Relaxed structures from a DFT study of interstitial Ni in Si2CN4 (Aea2)

They can include metastable forms and reference structures, such as a clean host or a free molecule. Learned potentials proposed many of the starting structures, and made any amorphous part.

A periodic cell (C24N96NiSi48, charge +1, atomic moments summing to 1 μB), relaxed in r2SCAN:
169
Lattice="0 -13.9259 0 0 0 -14.5487 10.9346 -6.963 -7.2743" pbc="T T T"
N 10.807 -8.192 -21.58
N 10.222 -17.156 -21.072
Si 7.62 -18.117 -19.391
Si 10.372 -16.801 -19.394
Si 8.74 -9.821 -19.398
C 10.926 -13.985 -19.178
N 10.719 -15.171 -19.121
N 8.403 -8.186 -19.148
C 8.156 -7.007 -19.144
N 7.9 -5.828 -19.075
N 7.499 -10.766 -18.65
N 10.248 -10.213 -18.65
N 8.859 -17.173 -18.648
Si 8.692 -16.815 -16.974
Si 7.648 -11.156 -16.98
Si 10.409 -9.853 -16.97
Si 4.955 -9.723 -16.977
Si 5.914 -4.093 -16.978
C 5.299 -6.896 -16.775
N 5.188 -5.666 -16.751
N 8.287 -15.195 -16.695
C 8.127 -13.998 -16.744
N 7.956 -12.802 -16.735
N 10.771 -8.226 -16.707
N 5.43 -8.092 -16.737
C 10.929 -7.032 -16.748
N 7.46 -17.809 -16.243
N 10.211 -17.176 -16.232
N 4.778 -16.959 -16.221
N 6.14 -10.725 -16.229
N 8.891 -10.221 -16.229
N 3.416 -9.981 -16.225
N 2.75 -5.733 -14.714
Si 7.626 -18.131 -14.555
Si 10.373 -16.802 -14.561
Si 0.526 -11.111 -14.572
Si 8.742 -9.834 -14.56
Si 2.22 -4.086 -14.577
Si 4.937 -16.696 -14.521
Si 5.985 -11.088 -14.55
Si 3.264 -9.74 -14.523
N 0.209 -12.764 -14.384
C 2.813 -6.926 -14.426
C 0.034 -0.032 -14.367
N 10.728 -15.17 -14.31
C 10.916 -13.981 -14.302
C 5.437 -13.897 -14.265
N 5.568 -12.702 -14.299
N 8.378 -8.206 -14.313
C 8.163 -7.021 -14.322
N 7.939 -5.836 -14.274
N 5.299 -15.092 -14.164
N 2.903 -8.095 -14.17
N 6.124 -17.722 -13.808
N 8.859 -17.174 -13.817
N 7.51 -10.778 -13.802
N 2.036 -10.719 -13.814
N 10.256 -10.181 -13.801
N 4.781 -10.102 -13.796
N 0.702 -3.838 -13.817
N 3.415 -3.163 -13.786
Si 8.699 -16.781 -12.147
Si 2.19 -11.123 -12.141
Si 7.669 -11.137 -12.125
Si 4.933 -9.794 -12.104
Si 10.394 -9.778 -12.136
Si 0.54 -4.199 -12.132
Si 5.967 -4.162 -12.128
Si 3.247 -2.826 -12.1
N 8.304 -15.156 -11.915
C 8.181 -13.957 -11.912
C 2.709 -13.947 -11.898
N 2.574 -12.75 -11.925
N 10.754 -8.146 -11.883
C 5.439 -6.981 -11.869
N 0.211 -5.836 -11.911
N 5.557 -5.782 -11.888
N 2.839 -15.143 -11.815
N 8.063 -12.757 -11.849
N 5.313 -8.178 -11.793
N 7.49 -17.749 -11.385
N 10.216 -17.118 -11.385
N 0.673 -10.793 -11.383
N 6.149 -10.783 -11.382
N 3.407 -10.166 -11.381
N 8.886 -10.155 -11.38
N 2.048 -3.837 -11.376
N 4.766 -3.183 -11.371
Si 7.648 -18.106 -9.707
Si 4.923 -16.771 -9.691
Si 10.354 -16.73 -9.714
Si 0.511 -11.169 -9.709
Si 5.992 -11.145 -9.706
Si 3.244 -9.826 -9.701
Si 8.72 -9.811 -9.702
Si 2.203 -4.197 -9.696
N 10.649 -15.066 -9.489
N 0.152 -12.799 -9.456
C 2.729 -7.012 -9.455
C 8.204 -6.995 -9.456
N 5.293 -15.153 -9.396
C 5.461 -13.961 -9.45
N 5.63 -12.769 -9.44
N 2.868 -8.208 -9.414
N 8.392 -8.185 -9.406
N 2.59 -5.815 -9.434
N 8.024 -5.804 -9.443
N 6.137 -17.75 -8.954
N 8.861 -17.13 -8.952
N 2.025 -10.799 -8.956
N 7.504 -10.777 -8.952
N 4.766 -10.183 -8.963
N 3.406 -3.213 -8.95
N 10.231 -10.203 -8.947
N 0.689 -3.858 -8.935
Si 8.706 -16.786 -7.269
Si 2.189 -11.144 -7.278
Si 7.661 -11.138 -7.274
Si 4.928 -9.8 -7.298
Si 10.403 -9.816 -7.275
Si 0.539 -4.208 -7.254
Si 5.972 -4.168 -7.276
Si 3.248 -2.845 -7.281
C 5.431 -6.976 -7.051
N 2.812 -15.164 -7.006
N 8.337 -15.16 -6.993
C 2.7 -13.962 -7.034
C 8.175 -13.965 -7.031
N 2.583 -12.763 -6.998
N 8.018 -12.769 -7.009
N 5.296 -8.173 -7.049
N 0.174 -5.828 -6.95
N 5.554 -5.777 -6.985
N 7.491 -17.763 -6.522
N 0.674 -10.783 -6.527
N 6.149 -10.749 -6.53
N 3.409 -10.154 -6.541
N 8.896 -10.183 -6.525
N 2.072 -3.865 -6.507
N 4.773 -3.163 -6.538
Si 4.942 -16.683 -4.88
Si 5.975 -11.074 -4.852
Si 3.267 -9.732 -4.888
Si 0.531 -11.097 -4.841
Si 2.232 -4.091 -4.817
N 2.923 -8.051 -4.743
N 5.388 -15.077 -4.636
C 0.033 -13.921 -4.594
C 5.455 -13.873 -4.624
N 0.258 -12.736 -4.517
N 5.519 -12.671 -4.549
C 2.821 -6.878 -4.535
N 2.74 -5.672 -4.259
N 6.111 -17.691 -4.102
N 2.031 -10.629 -4.1
N 4.776 -10.057 -4.109
N 0.692 -3.776 -4.11
N 3.41 -3.034 -4.117
Si 2.207 -10.973 -2.426
Si 0.543 -4.123 -2.441
Si 3.273 -2.655 -2.441
N 2.871 -14.978 -2.151
C 2.76 -13.777 -2.181
C 0.054 -6.951 -2.214
N 0.448 -5.801 -2.161
Ni 3.125 -5.631 -2.235
N 2.651 -12.579 -2.146
N 0.683 -10.668 -1.681
N 2.061 -3.673 -1.708

A periodic cell (C12N48NiSi24), relaxed in r2SCAN:
85
Lattice="10.9346 0 0 5.4673 -6.963 -7.2743 5.4673 6.963 -7.2743" pbc="T T T"
C 10.927 0.026 -14.316
C 16.35 0.007 -14.311
N 13.751 -1.206 -12.02
C 13.662 -0.005 -11.942
C 19.127 0.006 -11.874
N 19.302 -1.188 -11.849
N 13.563 1.191 -11.82
N 18.943 1.197 -11.839
Si 7.671 -4.152 -9.703
Si 13.167 -4.135 -9.685
Si 10.421 -2.834 -9.693
Si 15.887 -2.767 -9.685
Si 11.494 2.803 -9.703
Si 16.938 2.861 -9.72
Si 8.758 4.143 -9.709
Si 14.211 4.164 -9.708
N 10.785 -1.206 -9.417
N 16.227 -1.144 -9.385
C 10.951 -0.013 -9.448
C 16.395 0.048 -9.447
N 11.115 1.183 -9.418
N 16.55 1.242 -9.448
N 17.102 -3.751 -8.952
N 8.916 -3.23 -8.954
N 7.527 3.188 -8.958
N 13.011 3.17 -8.958
N 10.272 3.776 -8.958
N 15.733 3.831 -8.956
N 11.645 -3.797 -8.949
N 14.37 -3.142 -8.946
Si 6.009 -4.126 -7.277
Si 11.491 -4.145 -7.271
Si 8.744 -2.849 -7.281
Si 14.218 -2.794 -7.266
Si 7.646 2.789 -7.299
Si 13.173 2.842 -7.277
Si 10.418 4.146 -7.29
Si 15.893 4.174 -7.277
N 8.253 -1.257 -7.102
N 11.137 -5.779 -7.007
N 5.575 -5.739 -7.024
N 13.829 -1.175 -6.983
C 13.67 0.02 -7.013
N 7.942 1.137 -7.031
N 13.507 1.214 -6.982
N 5.338 5.79 -6.994
N 10.609 5.795 -7.008
C 8.35 -0.049 -6.926
N 7.538 -3.834 -6.529
N 13.008 -3.783 -6.528
N 10.268 -3.179 -6.537
N 15.741 -3.142 -6.525
N 6.172 3.201 -6.522
N 11.682 3.272 -6.526
N 8.951 3.619 -6.496
N 14.389 3.804 -6.524
Ni 9.456 1.256 -5.903
Si 10.415 -2.754 -4.87
C 10.614 0.058 -4.882
Si 11.48 2.881 -4.858
Si 8.746 4.141 -4.851
Si 7.701 -4.151 -4.847
Si 13.143 -4.131 -4.849
Si 4.964 -2.815 -4.844
Si 6.02 2.823 -4.845
Si 14.222 4.154 -4.846
N 10.92 1.279 -4.716
N 10.815 -1.136 -4.607
C 5.494 0.001 -4.601
N 5.647 1.197 -4.588
N 5.338 -1.194 -4.548
N 6.177 -3.801 -4.105
N 11.633 -3.734 -4.113
N 3.446 -3.183 -4.105
N 8.904 -3.153 -4.109
N 7.537 3.181 -4.087
N 13.001 3.169 -4.106
N 4.803 3.791 -4.101
N 10.279 3.877 -4.098
C 2.714 -0.016 -2.196
C 8.219 0.013 -2.179
N 2.498 1.169 -2.179
N 2.927 -1.201 -2.147
N 8.325 -1.188 -2.148
N 8.107 1.212 -2.143

A periodic cell (C12N48NiSi24, charge +2, net moment 2 μB), relaxed in HSE06 with forces of up to 0.16 eV/Å left:
85
Lattice="10.9346 0 0 5.4673 -6.963 -7.2743 5.4673 6.963 -7.2743" pbc="T T T"
C 16.37 0.02 -14.366
C 10.945 0.015 -14.266
C 19.07 -0.092 -11.866
C 13.658 0.127 -11.895
N 18.867 1.092 -11.877
N 13.588 1.32 -11.889
N 19.267 -1.277 -11.801
N 13.722 -1.076 -11.847
Si 7.627 -4.217 -9.713
Si 13.146 -4.094 -9.706
Si 10.381 -2.871 -9.741
Si 15.87 -2.774 -9.682
Si 11.457 2.788 -9.727
Si 16.899 2.819 -9.695
Si 8.711 4.084 -9.716
Si 14.188 4.15 -9.673
N 10.767 -1.238 -9.569
C 10.942 -0.049 -9.577
N 11.119 1.139 -9.547
C 16.35 0.022 -9.418
N 16.45 1.216 -9.435
N 16.246 -1.171 -9.334
N 11.623 -3.82 -8.976
N 17.061 -3.801 -8.964
N 8.871 -3.234 -8.987
N 7.507 3.099 -8.951
N 12.966 3.172 -8.962
N 10.225 3.73 -8.968
N 15.712 3.837 -8.951
N 14.346 -3.168 -8.942
Si 5.988 -4.129 -7.277
Si 11.43 -4.147 -7.283
Si 8.731 -2.8 -7.339
Si 14.159 -2.826 -7.258
Si 13.104 2.791 -7.282
Si 7.678 2.866 -7.269
Si 10.406 4.169 -7.318
Si 15.841 4.174 -7.265
N 8.407 -1.089 -7.242
C 8.271 0.07 -7.054
N 10.841 5.787 -7.12
N 5.7 -5.768 -6.973
N 10.967 -5.746 -7.023
N 13.733 -1.222 -6.967
C 13.59 -0.032 -7.022
N 13.433 1.157 -7.013
N 5.253 5.798 -6.96
N 8.163 1.259 -6.721
N 12.958 -3.847 -6.541
N 7.489 -3.659 -6.534
N 15.688 -3.174 -6.534
N 10.238 -3.111 -6.545
N 6.14 3.178 -6.548
N 11.585 3.176 -6.539
N 14.331 3.749 -6.535
N 8.874 3.886 -6.544
Si 13.107 -4.224 -4.862
Si 7.676 -4.03 -4.866
Si 4.887 -2.838 -4.862
Si 10.421 -2.788 -4.859
Si 5.993 2.797 -4.893
Si 11.357 2.85 -4.87
Si 14.137 4.062 -4.858
Si 8.734 4.316 -4.881
C 5.613 -0.036 -4.653
C 10.747 0.073 -4.67
N 6.145 1.079 -4.651
Ni 8.313 1.318 -4.656
N 10.527 1.291 -4.665
N 5.179 -1.136 -4.612
N 10.826 -1.11 -4.63
N 7.559 3.198 -4.162
N 11.608 -3.769 -4.101
N 6.162 -3.712 -4.108
N 3.402 -3.258 -4.114
N 8.88 -3.029 -4.104
N 12.908 3.054 -4.132
N 4.725 3.622 -4.116
N 10.228 3.917 -4.108
N 8.178 1.201 -2.586
C 8.244 0.015 -2.265
N 2.849 -1.256 -2.197
C 2.681 -0.069 -2.204
N 2.507 1.119 -2.168
N 8.331 -1.149 -2.065

A periodic cell (C12N48NiSi24, charge +1, net moment 1 μB), relaxed in HSE06 with forces of up to 0.15 eV/Å left:
85
Lattice="10.9346 0 0 5.4673 -6.963 -7.2743 5.4673 6.963 -7.2743" pbc="T T T"
C 16.379 0.011 -14.365
C 10.936 0.012 -14.271
N 13.83 -1.056 -11.892
C 19.067 -0.085 -11.877
C 13.705 0.137 -11.911
N 18.874 1.1 -11.884
N 13.585 1.328 -11.88
N 19.256 -1.271 -11.818
Si 7.628 -4.211 -9.706
Si 13.135 -4.092 -9.73
Si 10.382 -2.87 -9.736
Si 15.861 -2.792 -9.684
Si 11.458 2.797 -9.727
Si 16.895 2.812 -9.689
Si 8.706 4.083 -9.709
Si 14.181 4.181 -9.679
N 10.758 -1.23 -9.559
C 10.94 -0.042 -9.571
N 11.123 1.145 -9.545
C 16.349 0.01 -9.419
N 16.463 1.203 -9.427
N 16.232 -1.182 -9.348
N 11.618 -3.818 -8.965
N 17.06 -3.802 -8.956
N 8.872 -3.238 -8.978
N 12.964 3.185 -8.963
N 10.22 3.727 -8.962
N 15.704 3.829 -8.951
N 14.344 -3.181 -8.939
N 7.501 3.103 -8.944
Si 5.983 -4.13 -7.269
Si 11.429 -4.148 -7.28
Si 8.726 -2.796 -7.326
Si 14.16 -2.83 -7.264
Si 7.674 2.846 -7.256
Si 13.101 2.797 -7.286
Si 10.395 4.161 -7.309
Si 15.842 4.165 -7.265
N 8.405 -1.109 -7.224
N 10.833 5.779 -7.119
N 5.688 -5.771 -6.976
N 10.995 -5.756 -7.022
N 13.744 -1.217 -7
C 13.592 -0.028 -7.041
C 8.271 0.054 -7.029
N 13.429 1.161 -7.025
N 5.25 5.794 -6.966
N 8.159 1.248 -6.76
N 12.952 -3.832 -6.532
N 7.484 -3.673 -6.531
N 15.681 -3.177 -6.527
N 10.231 -3.132 -6.538
N 6.136 3.176 -6.546
N 11.584 3.175 -6.536
N 14.326 3.753 -6.537
N 8.866 3.881 -6.544
Si 13.101 -4.217 -4.855
Si 7.672 -4.027 -4.859
Si 4.885 -2.813 -4.856
Si 10.419 -2.783 -4.856
Si 5.998 2.814 -4.879
Si 11.364 2.833 -4.865
Si 14.136 4.066 -4.858
Si 8.722 4.286 -4.872
C 10.783 0.044 -4.676
Ni 8.459 1.256 -4.705
N 10.63 1.261 -4.661
N 5.148 -1.136 -4.612
N 10.884 -1.144 -4.644
C 5.553 -0.013 -4.645
N 6.016 1.113 -4.635
N 11.596 -3.791 -4.097
N 6.154 -3.708 -4.107
N 3.396 -3.255 -4.107
N 8.877 -3.028 -4.106
N 12.911 3.068 -4.123
N 7.486 3.314 -4.122
N 4.712 3.649 -4.114
N 10.225 3.887 -4.103
N 8.163 1.215 -2.575
C 8.243 0.027 -2.306
N 2.852 -1.254 -2.188
C 2.68 -0.068 -2.204
N 2.502 1.119 -2.174
N 8.342 -1.139 -2.072

A periodic cell (C12N48NiSi24), relaxed in HSE06 with forces of up to 0.22 eV/Å left:
85
Lattice="10.9346 0 0 5.4673 -6.963 -7.2743 5.4673 6.963 -7.2743" pbc="T T T"
C 16.401 -0.02 -14.293
C 11.071 0.046 -14.209
Ni 12.203 -1.285 -13.166
C 13.349 -0.061 -12.162
N 13.664 -1.271 -12.005
N 19.319 -1.192 -11.873
C 19.159 -0.003 -11.88
N 13.528 1.131 -11.896
N 18.997 1.184 -11.835
Si 13.153 -4.194 -9.679
Si 7.686 -4.13 -9.69
Si 10.431 -2.827 -9.68
Si 15.87 -2.81 -9.701
Si 11.476 2.797 -9.705
Si 16.956 2.817 -9.704
Si 14.204 4.107 -9.714
Si 8.757 4.162 -9.699
N 16.162 -1.164 -9.467
C 10.953 -0.013 -9.455
C 16.38 0.014 -9.478
N 10.831 -1.206 -9.428
N 11.071 1.18 -9.429
N 16.597 1.192 -9.434
N 7.532 3.195 -8.951
N 10.271 3.783 -8.953
N 11.638 -3.814 -8.939
N 17.117 -3.727 -8.949
N 8.912 -3.175 -8.941
N 14.37 -3.215 -8.944
N 12.993 3.147 -8.949
N 15.726 3.77 -8.95
Si 11.481 -4.171 -7.261
Si 6.01 -4.114 -7.278
Si 8.756 -2.815 -7.264
Si 14.208 -2.832 -7.272
Si 7.685 2.814 -7.285
Si 13.159 2.792 -7.274
Si 10.436 4.122 -7.274
Si 15.85 4.172 -7.292
N 5.547 -5.716 -7.1
N 11.102 -5.797 -6.997
N 8.414 -1.175 -7.019
N 13.795 -1.211 -7.033
C 8.156 -0.006 -7.045
C 13.669 -0.02 -7.046
N 7.882 1.163 -7.022
N 13.539 1.172 -7.007
N 10.762 5.755 -6.993
N 16.173 5.821 -7.018
N 7.527 -3.769 -6.529
N 13 -3.808 -6.517
N 10.27 -3.19 -6.519
N 15.731 -3.143 -6.52
N 11.657 3.167 -6.519
N 6.219 3.338 -6.489
N 8.95 3.684 -6.521
N 14.375 3.762 -6.516
Si 7.678 -4.214 -4.865
Si 8.741 4.086 -4.856
Si 13.161 -4.151 -4.839
Si 4.963 -2.809 -4.841
Si 10.406 -2.83 -4.843
Si 6.013 2.821 -4.844
Si 11.485 2.808 -4.844
Si 14.22 4.141 -4.84
C 5.46 0.007 -4.666
N 5.565 1.201 -4.74
N 5.348 -1.182 -4.556
N 10.745 -1.191 -4.579
C 10.929 -0.007 -4.607
N 11.109 1.18 -4.585
N 6.17 -3.798 -4.103
N 11.647 -3.773 -4.098
N 3.443 -3.172 -4.099
N 8.899 -3.234 -4.104
N 7.542 3.095 -4.088
N 12.997 3.18 -4.095
N 4.799 3.775 -4.08
N 10.259 3.782 -4.101
N 2.917 -1.175 -2.157
N 8.365 -1.231 -2.176
C 2.745 0.013 -2.182
C 8.201 -0.044 -2.175
N 2.571 1.199 -2.158
N 8.029 1.141 -2.125

A periodic cell (C12N48NiSi24, charge -1, net moment 1 μB), relaxed in HSE06:
85
Lattice="10.9346 0 0 5.4673 -6.963 -7.2743 5.4673 6.963 -7.2743" pbc="T T T"
C 16.401 -0.022 -14.323
C 11.17 0.049 -14.156
Ni 12.257 -0.944 -13.069
C 13.419 0.055 -12.082
N 13.76 -1.184 -11.892
N 19.309 -1.198 -11.863
C 19.144 -0.01 -11.891
N 18.97 1.176 -11.857
N 13.767 1.207 -11.692
Si 13.149 -4.159 -9.702
Si 7.664 -4.138 -9.704
Si 10.413 -2.84 -9.697
Si 15.869 -2.804 -9.706
Si 11.48 2.789 -9.702
Si 16.935 2.826 -9.694
Si 8.747 4.142 -9.701
Si 14.202 4.146 -9.702
N 10.776 -1.207 -9.457
N 16.166 -1.157 -9.47
C 10.939 -0.019 -9.459
C 16.379 0.021 -9.474
N 11.089 1.169 -9.398
N 16.606 1.197 -9.412
N 17.113 -3.723 -8.954
N 10.261 3.771 -8.957
N 15.719 3.796 -8.952
N 11.636 -3.796 -8.945
N 8.905 -3.207 -8.946
N 14.364 -3.195 -8.946
N 7.522 3.184 -8.95
N 12.99 3.165 -8.95
N 16.32 -5.778 -7.316
Si 5.974 -4.213 -7.297
Si 11.47 -4.164 -7.272
Si 8.711 -2.877 -7.263
Si 14.212 -2.841 -7.269
Si 7.678 2.786 -7.28
Si 13.15 2.802 -7.276
Si 10.408 4.121 -7.277
Si 15.879 4.179 -7.271
C 8.185 -0.048 -7.062
C 13.671 -0.021 -7.05
N 8.032 1.142 -7.063
N 11.118 -5.8 -7.038
N 8.337 -1.238 -7.015
N 13.822 -1.21 -7.018
N 13.516 1.168 -7.027
N 10.756 5.756 -7.019
N 5.29 5.78 -6.936
N 7.509 -3.869 -6.524
N 12.982 -3.798 -6.519
N 10.242 -3.208 -6.522
N 15.727 -3.185 -6.525
N 6.156 3.144 -6.537
N 11.634 3.165 -6.527
N 8.906 3.735 -6.523
N 14.365 3.761 -6.524
Si 4.969 -2.857 -4.851
Si 10.403 -2.82 -4.851
Si 6.006 2.789 -4.857
Si 14.208 4.134 -4.856
Si 8.716 4.178 -4.851
Si 7.72 -4.227 -4.831
Si 13.146 -4.154 -4.844
Si 11.46 2.823 -4.847
N 5.358 -1.228 -4.567
N 10.814 -1.189 -4.645
C 5.488 -0.036 -4.618
C 10.949 0.002 -4.64
N 5.616 1.157 -4.617
N 11.089 1.193 -4.592
N 6.171 -3.845 -4.104
N 11.632 -3.779 -4.096
N 3.441 -3.193 -4.1
N 8.88 -3.124 -4.112
N 7.521 3.145 -4.104
N 12.981 3.178 -4.107
N 4.783 3.754 -4.098
N 10.243 3.793 -4.106
N 2.927 -1.185 -2.184
C 2.731 -0.001 -2.211
C 8.198 -0.011 -2.17
N 2.543 1.182 -2.202
N 8.018 1.172 -2.182
N 8.353 -1.199 -2.117

A periodic cell (C12N48NiSi24, charge -2), relaxed in HSE06 with forces of up to 0.14 eV/Å left:
85
Lattice="10.9346 0 0 5.4673 -6.963 -7.2743 5.4673 6.963 -7.2743" pbc="T T T"
C 16.465 -0.08 -14.3
C 11.354 0.043 -14.342
C 13.457 0.07 -12.619
N 13.686 -1.197 -12.469
N 13.483 1.107 -11.879
N 19.267 -1.152 -11.832
C 19.17 0.045 -11.847
N 19.057 1.242 -11.792
Si 7.663 -4.253 -9.673
Si 13.161 -4.132 -9.708
Si 10.408 -2.847 -9.673
Si 15.875 -2.805 -9.705
Si 11.477 2.804 -9.696
Si 16.927 2.838 -9.683
Si 14.206 4.135 -9.71
Si 8.71 4.25 -9.597
N 16.175 -1.155 -9.465
C 16.339 0.031 -9.491
N 16.501 1.217 -9.46
N 10.791 -1.211 -9.416
C 10.956 -0.022 -9.443
N 11.112 1.168 -9.405
N 7.527 3.122 -8.954
N 11.646 -3.812 -8.931
N 17.092 -3.743 -8.947
N 8.904 -3.242 -8.943
N 14.363 -3.169 -8.934
N 12.993 3.179 -8.936
N 10.265 3.776 -8.949
N 15.72 3.82 -8.941
Si 5.964 -4.173 -7.266
Si 11.506 -4.206 -7.255
Si 8.748 -2.884 -7.274
Si 14.21 -2.809 -7.254
Si 7.645 2.743 -7.281
Si 13.196 2.838 -7.258
Si 10.426 4.063 -7.269
Si 15.914 4.276 -7.262
C 8.169 -0.074 -7.069
C 13.695 0.015 -7.051
N 7.798 1.067 -7.056
N 16.228 5.867 -7.055
Ni 7.684 6.385 -7.07
N 11.241 -5.866 -7.033
N 5.434 -5.727 -7.041
N 8.532 -1.215 -7.038
N 13.766 -1.183 -7.034
N 13.619 1.211 -7.02
N 10.778 5.704 -6.97
N 7.491 -3.76 -6.526
N 13.001 -3.781 -6.489
N 10.257 -3.278 -6.511
N 15.723 -3.106 -6.497
N 11.672 3.144 -6.512
N 6.161 3.203 -6.522
N 8.966 3.541 -6.524
N 14.382 3.832 -6.507
Si 7.667 -4.239 -4.872
Si 8.706 4.187 -4.934
Si 13.181 -4.093 -4.797
Si 10.397 -2.851 -4.85
Si 4.955 -2.777 -4.812
Si 11.459 2.824 -4.831
Si 5.999 2.868 -4.849
Si 14.185 4.17 -4.828
N 10.744 -1.195 -4.658
C 5.503 0.041 -4.582
C 10.9 -0.003 -4.643
N 5.649 1.231 -4.575
N 11.038 1.189 -4.599
N 5.377 -1.152 -4.545
N 6.159 -3.788 -4.089
N 11.643 -3.764 -4.082
N 8.891 -3.231 -4.102
N 7.507 3.245 -4.088
N 12.974 3.178 -4.082
N 4.773 3.81 -4.082
N 10.225 3.829 -4.117
N 3.414 -3.051 -4.045
C 8.214 0.002 -2.258
N 2.534 1.087 -2.263
N 8.085 1.194 -2.254
N 8.324 -1.193 -2.241
N 2.837 -1.211 -1.665
C 2.54 0.056 -1.516

A periodic cell (C12N48NiSi24, charge -3, net moment 1 μB), relaxed in HSE06 with forces of up to 0.10 eV/Å left:
85
Lattice="10.9346 0 0 5.4673 -6.963 -7.2743 5.4673 6.963 -7.2743" pbc="T T T"
C 16.313 0.04 -14.371
C 10.882 0.021 -14.266
N 13.973 -1.163 -11.855
N 19.216 -1.242 -11.884
C 13.738 0.017 -11.871
C 19.112 -0.049 -11.876
N 13.505 1.197 -11.852
N 19.009 1.145 -11.809
Si 7.63 -4.17 -9.669
Si 15.831 -2.861 -9.672
Si 10.374 -2.782 -9.675
Si 16.921 2.784 -9.681
Si 11.535 2.883 -9.674
Si 8.724 4.111 -9.686
Si 14.27 4.294 -9.718
Si 13.15 -4.144 -9.636
N 16.319 -1.226 -9.57
N 10.635 -1.113 -9.473
C 16.429 -0.037 -9.474
C 10.936 0.052 -9.476
N 11.212 1.218 -9.465
N 16.57 1.151 -9.353
N 17.061 -3.798 -8.896
N 11.612 -3.703 -8.929
N 8.858 -3.189 -8.934
N 14.318 -3.074 -8.886
N 7.511 3.149 -8.923
N 13.022 3.303 -8.92
N 10.239 3.766 -8.934
N 15.737 3.767 -8.919
Si 11.466 -4.134 -7.273
Si 8.721 -2.833 -7.252
Si 15.848 4.137 -7.251
Si 10.392 4.164 -7.259
Si 5.934 -4.108 -7.216
Si 14.061 -2.614 -7.177
Si 13.11 2.718 -7.221
Si 7.663 2.822 -7.24
N 10.662 5.822 -7.115
N 10.983 -5.738 -7.021
N 8.324 -1.192 -7.03
C 8.183 -0.002 -7.019
N 8.021 1.186 -6.979
N 5.279 5.79 -6.99
N 5.563 -5.75 -6.922
N 13.268 1.159 -6.803
N 13.493 -1.172 -6.745
N 12.985 -3.882 -6.517
N 7.487 -3.777 -6.497
N 10.229 -3.192 -6.537
N 15.674 -3.09 -6.501
N 6.16 3.207 -6.489
N 11.623 3.311 -6.49
N 14.361 3.74 -6.5
N 8.876 3.792 -6.499
C 12.872 -0.044 -6.353
C 11.763 -0.097 -5.364
Si 10.542 -2.722 -4.887
Si 11.455 2.648 -4.889
Si 13.134 -4.191 -4.845
Si 7.726 -4.097 -4.817
Si 4.918 -2.784 -4.827
N 11.236 -1.229 -4.788
N 11.134 1.001 -4.794
Si 5.991 2.85 -4.81
Si 8.757 4.118 -4.807
Si 14.153 4.084 -4.838
C 5.43 0.029 -4.567
N 5.617 1.212 -4.597
N 5.244 -1.154 -4.482
N 11.62 -3.876 -4.083
N 6.194 -3.718 -4.083
N 3.43 -3.239 -4.07
N 8.975 -3.14 -4.118
N 12.952 3.13 -4.063
N 7.484 3.24 -4.06
N 10.226 3.628 -4.053
N 4.751 3.799 -4.074
Ni 10.036 -0.159 -3.65
C 8.682 0.323 -2.557
N 8.815 -0.987 -2.439
N 2.879 -1.213 -2.177
C 2.7 -0.028 -2.165
N 2.534 1.159 -2.082
N 7.872 1.183 -2.05

A periodic cell (C12N48NiSi24, charge +4), relaxed in HSE06 with forces of up to 0.17 eV/Å left:
85
Lattice="10.9346 0 0 5.4673 -6.963 -7.2743 5.4673 6.963 -7.2743" pbc="T T T"
C 16.437 0.001 -14.34
C 10.926 0.01 -14.235
C 19.093 -0.098 -11.878
C 13.694 0.158 -11.883
N 18.88 1.087 -11.911
N 13.593 1.347 -11.891
N 19.305 -1.283 -11.802
N 13.81 -1.037 -11.819
Si 7.616 -4.225 -9.698
Si 13.149 -4.073 -9.716
Si 10.383 -2.901 -9.733
Si 15.864 -2.782 -9.664
Si 11.464 2.775 -9.706
Si 16.899 2.82 -9.67
Si 8.71 4.071 -9.689
Si 14.193 4.161 -9.662
N 10.773 -1.258 -9.6
C 10.951 -0.068 -9.583
N 11.132 1.121 -9.536
C 16.346 0.02 -9.407
N 16.454 1.213 -9.415
N 16.231 -1.173 -9.338
N 11.625 -3.85 -8.961
N 8.866 -3.245 -8.977
N 17.057 -3.803 -8.938
N 14.349 -3.177 -8.914
N 7.511 3.084 -8.924
N 12.968 3.186 -8.94
N 10.222 3.71 -8.942
N 15.715 3.847 -8.93
Si 5.993 -4.131 -7.254
Si 11.452 -4.143 -7.268
Si 8.738 -2.809 -7.328
Si 13.083 2.803 -7.267
Si 10.386 4.164 -7.296
Si 14.178 -2.831 -7.242
N 8.437 -1.086 -7.237
Si 7.679 2.861 -7.236
Si 15.84 4.161 -7.244
N 10.848 5.772 -7.105
N 5.7 -5.776 -6.956
N 11.103 -5.773 -6.992
C 13.612 -0.018 -6.991
C 8.301 0.062 -7.011
N 13.354 1.155 -6.969
N 13.865 -1.189 -6.939
N 5.219 5.795 -6.918
N 8.191 1.253 -6.647
N 12.956 -3.789 -6.508
N 7.485 -3.646 -6.518
N 15.687 -3.196 -6.503
N 10.238 -3.142 -6.534
N 6.131 3.162 -6.532
N 11.568 3.175 -6.517
N 14.324 3.728 -6.519
N 8.859 3.903 -6.523
Si 7.685 -4.008 -4.851
Si 10.423 -2.801 -4.851
Si 6.007 2.804 -4.872
Si 8.723 4.335 -4.86
Si 13.111 -4.214 -4.84
Si 4.9 -2.842 -4.835
Si 11.316 2.825 -4.849
Si 14.121 4.03 -4.833
N 10.82 -1.112 -4.659
C 5.744 -0.053 -4.66
C 10.67 0.06 -4.696
N 6.298 1.066 -4.668
Ni 8.308 1.221 -4.689
N 10.398 1.28 -4.696
N 5.271 -1.134 -4.619
N 11.615 -3.769 -4.074
N 6.171 -3.712 -4.081
N 3.409 -3.245 -4.091
N 8.886 -3.02 -4.089
N 12.875 3.034 -4.117
N 7.495 3.339 -4.119
N 4.695 3.557 -4.096
N 10.206 3.899 -4.082
N 8.217 1.226 -2.731
C 8.278 0.04 -2.354
N 2.875 -1.262 -2.173
C 2.682 -0.077 -2.18
N 8.348 -1.112 -2.11
N 2.485 1.107 -2.141
